Computed values

Formula, Space group, Case, Theory, Remark, Result, measured
W2PtPd3, -, "(110) film, about 9 Å thick (on the ordered crystal's own axes), with Ni for the outermost Pd", HSE, -, calculated E_g 0.00 eV, -
SrYGa4, I-4m2, "(100) surface, 6.3 Å film", r2SCAN+SOC, -, calculated E_g 0.00 eV, -
tetragonal Pd4CuAl3(110) surface, P4/mmm, 10.7 Å thick, HSE, -, electron work function 4.70 eV, -
tetragonal SrCa3Zn2, P4mm, -, PET-MAD-S 1.6 (machine-learned potential), without LO-TO splitting, ω_max(Γ) 167 cm-1, -
triclinic Hf2Zr2S3Se5, P1, "neutral V_S (site 3 of 3), 24 atoms per supercell, pure elements as reference", HSE06+D3(BJ), doubtful: it includes the strain energy of another functional's geometry, defect formation energy 4.84 eV, -
orthorhombic WMoS2Se2, Pmn21, "Ta_W, 1 out of 4", HSE, -, calculated maximum gap around the Fermi energy 0.726 eV; calculated energy separation between the highest filled and lowest empty states 0.000 eV, "WMoS2Se2 (alloy, P63/mmc): optical gap = 1.74 eV (nanostructure, UV-Vis absorbance)"
Ti4CoZn3, P4/mmm, "neutral Ti vacancy (next to 4 Co, 6 Ti and 4 Zn), 32-atom cell, from the pure elements", r²SCAN, "doubtful: a missing or small moment may come from starting with too little spin, or none", defect formation energy 1.43 eV, -
NiZn2Al6, P-62m, "(10-10) surface, 17.9 Å film", r²SCAN, -, average nearest-neighbor distance 2.511 angstrom; film thickness t from the outermost nuclear positions 16.31 angstrom; shortest interatomic distance d_min 2.424 angstrom, -
CdSnZnO3, P21/m, "(010) surface, 8.8 Å film", HISS, doubtful: it includes the strain energy of another functional's geometry, surface energy σ 0.58 J/m², -
epsilon-FeSi-type nickel monosilicide, -, "Co_Ni, x_Co = 12.5%", r²SCAN, -, unit-cell edge length a 4.448 angstrom; ⟨d⟩ from the doped site to its 7 NNs 2.354 angstrom; ΔV_atom/V_atom -1.140 %, -
trigonal Sr2Au3Al6, P31m, "Ca_Sr, 1 out of 6", GGA-PBEsol, -, density of electronic states g(E) within roughly 0.4 eV on either side of the Fermi level 0.413 states/eV per atom, -
Ag2AlBSe4, I-4, "(100) surface, 11.5 Å film", r²SCAN, -, electron affinity χ 4.76 eV, -
BaAl2O4, P6322, "P substituting for O (5-fold site), 1 in 24", r2SCAN+rVV10, -, substitutional energy 7.34 eV, -
tetragonal TiNi4Al5(110) surface, P4/mmm, 8.1 Å thick, HSE, -, calculated E_g 0.00 eV, -
orthorhombic HgZnTe2(100) surface, Pmn21, 8.9 Å thick, HSE, -, surface energy σ 0.17 J/m², -
orthorhombic RbUAuTe3, Cmcm, -, HISS, -, maximum atom-resolved spin moment 2.026 Bohr magnetons, -